formula  symmetry  case  method  remark  formation enthalpy [eV atom⁻¹]  measured
ZnRuHf2  P4/mmm  -  PBEsol  -  -0.46  -
Al2B2PSbAs2  P1  -  PET-MAD-S 1.6 (machine-learned potential)  -  0.00  -
Ir3CoTi4Ge4  Pm  -  PET-OMat-S (machine-learned potential)  -  -0.69  -
Ag4Au4Pd  I4/mmm  -  HSE06  doubtful: it includes the strain energy of another functional's geometry  -0.10  -
HfTa4Ti3Si4  Amm2  -  r²SCAN  -  -0.69  -
CuC3NH4I  P-1  -  PET-MAD-S 1.6+D3(BJ) (machine-learned potential)  -  -0.15  -
WTa3As4  Cc  -  vdW-DF2  doubtful: it includes the strain energy of another functional's geometry  -0.06  -
NiCaGe  P4/nmm  -  HSE06  doubtful: it includes the strain energy of another functional's geometry  -0.52  -
orthorhombic antiperovskite Ca3SiO  Pnma  -  r²SCAN  -  -1.64  -
PdGaO2  P63/mmc  -  SCAN+rVV10  doubtful: it includes the strain energy of another functional's geometry  -1.50  -
Nb2BiYO8  I-4  -  rSCAN  doubtful: it includes the strain energy of another functional's geometry  -2.82  -
Sn5In2  Immm  -  WC  doubtful: it includes the strain energy of another functional's geometry  0.04  -
Mo2SeTe3  C2/m  sheet, 1 layer thick  r²SCAN  doubtful: it includes the strain energy of another functional's geometry  -0.38  -
Cu4Mg4ScCa  P-1  -  AM05  doubtful: it includes the strain energy of another functional's geometry  -0.02  -
Sn2GaIn6  C2/m  -  r²SCAN  -  0.07  -
pyrite CoS2  -  -  PBEsol  -  -0.52  formation enthalpy -153.1 kJ/mol, or -0.5289 eV/atom (298 K)
AgCu4  C2/m  -  MACE-MPA-0 (machine-learned potential)  -  0.07  -
Co2FeHf6N6  Fmmm  -  PET-OMat-S (machine-learned potential)  -  -1.43  -
Ga2ZnSr  Cmcm  -  PBEsol  -  -0.35  -
Ca3NiAl3Si2  P-62m  -  HSE06  doubtful: it includes the strain energy of another functional's geometry  -0.45  -
Zn8Ag3Sc  P3m1  -  HSE06  -  -0.13  -
Al2CuNiLa  P4/nmm  -  optB86b-vdW  doubtful: it includes the strain energy of another functional's geometry  -0.47  -
NiCo2Rh  P3m1  -  SevenNet-0 (machine-learned potential)  -  0.08  -
Sn2SeTe  I4_1/amd  -  r²SCAN  -  -0.31  -
Co4Al13  Pnnm  -  PBEsol  -  -0.40  -
GaIn4Mg4  Cm  -  r²SCAN  -  -0.07  -
Hg2MgSe2S  P1  -  HSE06  -  -0.66  -
Cu3Au2Sn  C2  -  PET-OMAD-S (machine-learned potential)  -  -0.02  -
Ni3Sc2Y  P4/mmm  -  PBEsol  -  -0.44  -
Sr5Ca3Ni4  P1  -  PBEsol  -  -0.05  -
Co2ZrHf5  Cm  -  r2SCAN+rVV10  -  -0.15  -
In6PtSr2  P-3m1  -  r²SCAN  -  -0.53  -